Calculated properties

* hexagonal As3 In1 Ti4 (No. 194), under biaxial strain of +2% in the (112̄0) plane: r2SCAN meta-GGA V/N 18.8 A^3/atom
* rhombohedral Ag7 Cu1 (No. 166), under biaxial strain of -3% in the (0001) plane: MEAM (force field) V/N 15.7 A^3/atom
* AlB3N2As2 (P-6m2): DFT-LDA V/N 14.1 A^3/atom
* monoclinic Co7 K4 O16 (No. 4): HSE06 hybrid DFT (remark: doubtful: the cell isn't fully relaxed) V/N 12.4 A^3/atom
* rhombohedral C1 Si8 Sn1 (No. 160), pressurized to 9 GPa: GFN1-xTB (tight binding) V/N 18.8 A^3/atom
* tetragonal Ag5 Mg4 Zr1 (No. 123), under biaxial strain of -1% in the (110) plane: DFT (PBEsol) V/N 17.7 A^3/atom
* trigonal Ge1 Lu1 O6 Te1 (No. 149): DFT (PBEsol) V/N 12.2 A^3/atom
* orthorhombic Al1 Co1 Y1 (No. 62): DFT (PBEsol) V/N 17.4 A^3/atom
* trigonal As2 Cs5 Rb1 (No. 156): BEEF-vdW V/N 52.9 A^3/atom
* monoclinic Be1 Cu2 Ge1 S4 (No. 5): SevenNet-0 (machine-learned potential) V/N 17.5 A^3/atom
* tetragonal Co1 Ge1 Ir1 V1 (No. 99): HSE06 hybrid DFT V/N 13.0 A^3/atom
* hexagonal F4 O2 Os1 (No. 169): r2SCAN+rVV10+SOC V/N 12.9 A^3/atom
* TaTiPtSe6 (Cm), at 1 GPa: r2SCAN+rVV10 V/N 21.9 A^3/atom
* tetragonal Cd5 O1 Te4 (No. 119), pressurized to 1 GPa: PET-OMat-S (machine-learned potential) V/N 30.4 A^3/atom
* anti-ThCr2Si2-type Gd₂BiO₂: DFT (PBEsol) V/N 20.2 A^3/atom
* C24H12 (P21/c): r2SCAN+D3(BJ)-ATM V/N 9.6 A^3/atom; vs expt.: volume 9.85 Å³/atom (diffraction)
* tetragonal Ca1 Se2 Y1 (No. 123): MS0 V/N 24.9 A^3/atom
* C40 tantalum disilicide (No. 181): DFT (PBEsol) V/N 14.3 A^3/atom; vs expt.: volume 14.47 Å³/atom (diffraction)
* tetragonal Mn1 Zn1 Zr2 (No. 123), pressurized to 5 GPa: DFT-LDA V/N 15.7 A^3/atom
* tetragonal Mo1 Nb4 W5 (No. 123): PET-OMat-S (machine-learned potential) V/N 16.9 A^3/atom
* GeBi2Se2Te2 (R-3m), at 4 GPa: r2SCAN meta-GGA V/N 26.4 A^3/atom
* monoclinic Cd2 K2 Pb1 Te4 (No. 12), uniaxial strain ε = -1% along [100]: HSE06 hybrid DFT V/N 35.9 A^3/atom
* hexagonal Cu1 Eu4 Pd1 Zn2 (No. 187): r2SCAN+D3(BJ) V/N 27.8 A^3/atom
* tetragonal Al1 Ni4 Si3 Y2 (No. 115): BEEF-vdW V/N 15.3 A^3/atom
* rhombohedral bismuth ferrite: DFT (PBEsol) V/N 12.1 A^3/atom; vs expt.: volume 12.48 Å³/atom (diffraction)
* orthorhombic Co1 Ni4 Pt3 (No. 44), under biaxial strain of +1% in the (100) plane: r2SCAN meta-GGA V/N 12.7 A^3/atom
* C7H9NO2S (P1), at 2 GPa: HSE06+D3 V/N 8.6 A^3/atom; vs expt.: C7H9NO2S (P1) at ambient pressure: volume 10.14 Å³/atom (295 K, diffraction)
* rhombohedral Cu2 La1 Lu1 O6 (No. 155): DFT (PBEsol) V/N 10.9 A^3/atom
* chalcopyrite silver aluminum selenide, uniaxial strain ε = -0.5% along [001]: r2SCAN meta-GGA V/N 24.5 A^3/atom; vs expt.: unstrained AgAlSe2 (I-42d): volume 23.83 Å³/atom (diffraction)
* tetragonal Au1 Co2 Cu1 Pt4 (No. 99), under biaxial strain of -1.5% in the (110) plane: PET-OMat-S (machine-learned potential) V/N 14.2 A^3/atom
* tetragonal Ni5 Pd2 Zn1 (No. 139): DFT (PBEsol) V/N 11.8 A^3/atom
* In3Se2S (P3m1), at 1.5 GPa: MACE-MPA-0+D3(BJ) (machine-learned potential) V/N 27.8 A^3/atom